Simulation summary

formula	space group	system	method	remark	volume per atom [Å3/atom]	experimental value
rhombohedral In₄CdP₄Se	R3m, rhombohedral	-	r²SCAN	-	26	-
rhombohedral Al₂Ga₅P₃Sb₄	R3m, rhombohedral	(0001) plane strained biaxially by +1.5%	r²SCAN	-	26	-
trigonal PtTiS₂Se₂	P3̄m1, trigonal	under 3 GPa	r2SCAN+D3(BJ)	-	19	-
orthorhombic Tl₄As₃Bi	Amm2, orthorhombic	-	AM05	-	33	-
A15 PtCr₃	-	under 1.5 GPa	MS-B86bl	-	12	PtCr3 (Pm-3n) at ambient pressure: volume = 13.03 Å³/atom (diffraction)
tetragonal GaAl₂CuLa	I4mm, tetragonal	(001) plane strained biaxially by +3%	LDA	-	19	-
cubic BiSnAu	F4̄3m, cubic	-	rev-vdW-DF2	-	28	-
HfAlSi	Fdd2	-	r2SCAN+SOC	-	17	-
hexagonal Al₅NiLa₃	P6̄2m, hexagonal	-	r²SCAN	-	23	-
Zr₂CS MAX phase	P6₃/mmc, hexagonal	(101̄0) plane strained biaxially by +3%	r²SCAN	-	16	unstrained Zr2CS (P63/mmc): volume = 15.12 Å³/atom (diffraction)
Y3Zn2In	P4/mmm	-	r²SCAN	-	24	-
monoclinic Cu₅Rh	P2/m, monoclinic	-	SevenNet-l3i5 (machine-learned potential)	-	12	-
tetragonal Rb₂SeCl₄Br₂	I4/mmm, tetragonal	-	r²SCAN	-	30	-
Ba2Sr3LaCa6	I4mm	-	r²SCAN	-	49	-
rhombohedral La₂SeF₂Cl₂	R3̄m, rhombohedral	-	PET-MAD-S 1.6+D3(BJ) (machine-learned potential)	-	22	-
orthorhombic GeSi₃	Pmmn, orthorhombic	-	MACE-MPA-0 (machine-learned potential)	-	21	-
In4GaAs4Sb	I-4m2	-0.75% biaxial strain in the (001) plane	GGA-PBEsol	-	28	-
triclinic VN₂F₄	P1̄, triclinic	-	vdW-DF2	-	16	-
orthorhombic Hf₂ZrC₂	Immm, orthorhombic	-	HISS	-	15	-
Cd3Hg2S5	R3m	-	CAM-B3LYP	-	26	-
cubic Li₃PS₄	P4̄3m, cubic	-	HSE	-	20	-
tetragonal Al₂PtNb	P4/mmm, tetragonal	uniaxially strained by +1.5% along [001]	r²SCAN	-	16	-
HfCo3Zn2	P4/mmm	-	HSEsol	doubtful: the cell isn't fully relaxed	14	-
orthorhombic GaTi₂In₃Pd₆	Cmmm, orthorhombic	-	HSE12s	-	16	-
monoclinic Hg₃K₆O	C2/m, monoclinic	under 2 GPa	r²SCAN	-	31	-
monoclinic In₅PBi₂Sb₂	C2/m, monoclinic	-	GGA-PBEsol	-	27	-
tetragonal Ga₃CuSr	I4mm, tetragonal	-	GGA-PBEsol	-	19	-
hexagonal GaKO₂	P6₃/mmc, hexagonal	-	SCAN+rVV10	-	12	GaKO2 (Pbca): volume = 15.07 Å³/atom (diffraction)
tetragonal Al₂Ga₂In₃N₇	I4̄m2, tetragonal	-	HSE	-	13	-
orthorhombic GaTi	Cmcm, orthorhombic	-	HSE	-	16	-
HfO2	P42/nmc	+2.4% biaxial strain in the (100) plane	HISS	-	11	unstrained HfO2 (P21/c): volume = 11.53 Å³/atom (diffraction)
hexagonal SnNi₂Sb	P6̄m2, hexagonal	-	PET-OMat-S (machine-learned potential)	-	17	-